DFT results

crystal, space group, system, functional, remark, volume [Å³/atom], expt.
KLiPdCl₆, "P312, no. 149", -1.6% biaxial strain in the (11-20) plane, r²SCAN, -, 26.3, -
LuAlO₃, "R32, no. 155", -, r²SCAN, -, 11.0, -
YCuSTe, R-3m, -, BEEF-vdW, -, 24.4, -
Na₂TlPO₄, "I-42m, no. 121", -, MACE-MPA-0 (machine-learned potential), -, 15.2, -
Ba₂Cu₃AgO₄, "C2/m, no. 12", -1% uniaxial strain along [010], r2SCAN+rVV10, -, 16.6, -
TaIr, "Cmcm, no. 63", -, r²SCAN, -, 16.4, TaIr (Pmma): volume 15.47 Å³/atom (diffraction)
MgGa2O3Se, P1, -, r²SCAN, -, 15.4, -
Al2PSb, P-4m2, -1% biaxial strain in the (110) plane, optPBE-vdW, -, 25.1, -
Li₃Lu₂ScPt₃Pb₃, "Imm2, no. 44", -, GGA-PBEsol, -, 18.2, -
Rh₂Cu₃, "I4/mmm, no. 139", -, HSE, doubtful, 12.9, -
Cr2MoVN4, P3m1, +2.4% biaxial strain in the (0001) plane, LDA, -, 8.7, -
AgTlGeH₆, "P312, no. 149", -, r2SCAN+SOC, -, 12.6, -